Calculated properties

[HSE06] RhSc (R-3m): calculated VBM–CBM gap = 0.00 eV [measured: RhSc (CsCl type, Pm-3m): band gap = 0 eV (a metal, no gap)]
[PBEsol] hcp Ag, P = 4.5 GPa: min. optical phonon freq. at Γ (imag. as negative) = 74.15 cm^-1, ρab (phonon-limited, 300 K) = 1.806 uOhm cm, phonon-limited resistivity along the c axis at 300 K = 1.726 uOhm cm, e-ph coupling constant = 0.134, electron mean free path at 300 K = 48.36 nm [measured: Ag (Fm-3m) at ambient pressure: resistivity = 1.62 μΩ cm (300 K, conductivity), electron–phonon coupling constant = 0.11 (tunnelling); Ag (cubic, Fm-3m) at ambient pressure: resistivity = 1.59 μΩ cm (293 K)]
[PBEsol] NTi, +2.4% [001] uniaxial strain: atomic volume = 9.4 Å³/atom [measured: unstrained NTi (Fm-3m): volume = 9.49 Å³/atom (diffraction)]
[PBEsol] Cu3Au-type Au3Pd: formation energy = -0.07 eV per atom [measured: Au3Pd (alloy, Fm-3m): formation enthalpy = -32 kJ/mol (298 K, direct reaction calorimetry)]
[PBEsol] Cr3Si-type GeV3: bulk modulus B0 = 202 GPa [measured: bulk modulus = 176.7 GPa (A15, 4 K, adiabatic)]
[PBEsol] CdZnS2 (P-4m2): calculated VBM–CBM gap = 1.36 eV
[PBEsol] LaRu2Si2 (I4/mmm): formation energy = -0.89 eV per atom
[PBEsol] BaGaSnH (P3m1) (remark: without LO-TO splitting): maximum zone-center phonon frequency (no LO-TO splitting) = 1170 cm^-1
[PET-OMat-S (machine-learned potential)] NTa (P6_3/mmc): min. optical phonon freq. at Γ (imag. as negative) = 130.9 cm^-1
[PBEsol] Al5MoTiW (P4/mmm): min. optical phonon freq. at Γ (imag. as negative) = 114.6 cm^-1
[EAM (force field)] gamma AlTi, P = 10 GPa: atomic volume = 15.9 Å³/atom
[PBEsol] CuRhTi2 (P4/mmm), constrained to the RhCuAl2 lattice: mean nearest-neighbour distance = 2.556 Å, average Ti-site bond length (8 nearest neighbors) = 2.568 Å
[LDA] rocksalt OSr (Fm-3m), P = 12 GPa: atomic volume = 14.8 Å³/atom [measured: OSr (Fm-3m) at ambient pressure: volume = 17.18 Å³/atom (diffraction)]
[r²SCAN+D3(BJ)] cubic BaO3Sn, P = 10 GPa: effective mass of electrons = 0.23 m₀ [measured: BaO3Sn (Pm-3m): electron mass = 0.4 m_e (film, 298 K, La-doped, epitaxial on (001) SrTiO3, from thermopower vs carrier density)]
[PBE] zincblende BN: Poisson's ratio (Voigt–Reuss–Hill average) = 0.119, theoretical Vickers hardness (Hv, empirical model) = 57.71 GPa, polycrystalline P-wave velocity = 15.98 km s⁻¹, polycrystalline transverse sound velocity = 10.51 km s⁻¹, Debye temperature from elastic constants = 1890 K [measured: Poisson's ratio = 0.12 (cubic), Knoop hardness = 4700 kgf/mm² (cubic, 298 K), longitudinal speed of sound = 16420 m/s (zincblende, orientational average, from measured elastic moduli), transverse speed of sound = 11200 m/s (zinc blende, orientational average, inelastic X-ray scattering), Debye temperature = 1700 K (zincblende, derived from infrared spectrum, infrared spectroscopy)]
[PBEsol] Cu3Au-type Cu3Pt, (111) biaxial strain, ε = -0.75%: in-plane ρ0 × λ (⊥ c) = 8.329 10⁻¹⁶ Ω m², ρλ product along [001] = 9.492 10⁻¹⁶ Ω m², strain energy = 1.453 meV atom⁻¹, mean in-plane stress σ∥ (positive = tensile) = -2.618 GPa
[PBE] tetragonal PtS, (001) biaxial strain, ε = -3%: strain energy = 16.91 meV atom⁻¹, mean in-plane stress σ∥ (positive = tensile) = -4.684 GPa
[PBEsol] AuGeLi2 (F-43m): formation energy = -0.51 eV per atom
[PBE0] Hg4Se3Te (P-43m): calculated VBM–CBM gap = 0.00 eV
[PET-OMat-S (machine-learned potential)] SnS2 (I-42d) (remark: doubtful: it relaxed to a cell whose proportions differ from the given one's by over 8%): atomic volume = 30.9 Å³/atom
[SevenNet-l3i5 (machine-learned potential)] GaAlSb2 (C222) (remark: doubtful: the cell is unstable against strain in DFT): isotropic shear modulus μ (Hill approximation) = 19.42 GPa, VRH Young's modulus = 51.82 GPa, Poisson's ratio (Voigt–Reuss–Hill average) = 0.334, polycrystalline P-wave velocity = 3.640 km s⁻¹, polycrystalline transverse sound velocity = 1.816 km s⁻¹, Debye temperature from elastic constants = 210.3 K
[LDA] Al2MoNi (Fm-3m): DOS near EF (about ±0.2 eV) = 0.832 states/eV per atom, avg. Fermi velocity vF = 3.845 10⁵ m/s
[r2SCAN] AgMo3 (Pm-3m): resistivity ρ at 300 K = 12.1 uOhm cm
[SCAN] C2HfSi (R3m), (0001) biaxial strain, ε = -2.4% (remark: doubtful): effective mass of electrons = 0.60 m₀
[PBE] K (Im-3m): DOS near EF (about ±0.4 eV) = 0.775 states/eV per atom, isotropic shear modulus μ (Hill approximation) = 1.24 GPa, VRH Young's modulus = 3.34 GPa, elastic stiffness coefficient c11 = 4.12 GPa, elastic stiffness coefficient c12 = 3.45 GPa, elastic stiffness coefficient c44 = 2.72 GPa [measured: shear modulus = 1.3 GPa (bcc), Young's modulus = 3.6 GPa (bcc), C11 = 3.7 GPa (bcc, single crystal, 298 K), C12 = 3.15 GPa (single crystal), C44 = 1.88 GPa (cubic, single crystal, 295 K)]
[PBE+D4] B32 AlLi: DOS near EF (about ±0.4 eV) = 0.177 states/eV per atom
[PBEsol] Ir3Zr (P6_3/mmc): ρab (phonon-limited, 300 K) = 19.16 uOhm cm, phonon-limited resistivity along the c axis at 300 K = 17.97 uOhm cm, e-ph coupling constant = 0.490, electron mean free path at 300 K = 6.590 nm
[r2SCAN] IrRu (P4/mmm): elastic stiffness coefficient c33 = 601.9 GPa, elastic stiffness coefficient c44 = 286.3 GPa, Drude plasma energy ħω_p averaged over directions = 10.12 eV, in-plane Drude plasma frequency = 10.16 eV, Drude plasma frequency for light polarized along c = 10.05 eV, ⟨ρλ⟩ (orientational average) = 3.941 10⁻¹⁶ Ω m²
[HSE06@PBE] B3 BeTe: calculated VBM–CBM gap = 2.57 eV [measured: band gap = 2.8 eV (indirect)]
[r2SCAN] CoTe (P6_3/mmc): ρab (phonon-limited, 300 K) = 20.80 uOhm cm, phonon-limited resistivity along the c axis at 300 K = 20.46 uOhm cm, e-ph coupling constant = 0.368, electron mean free path at 300 K = 6.298 nm
[AM05] 3C-SiC (F-43m), at 15 GPa (remark: without LO-TO splitting): maximum zone-center phonon frequency (no LO-TO splitting) = 844 cm^-1 [measured: SiC (3C (zinc blende), F-43m) at ambient pressure: highest zone-centre phonon = 797.5 cm⁻¹ (292 K, FTIR reflectance)]
[r²SCAN0] geikielite (MgO3Ti): calculated VBM–CBM gap = 6.40 eV [measured: band gap = 3.7 eV (298 K)]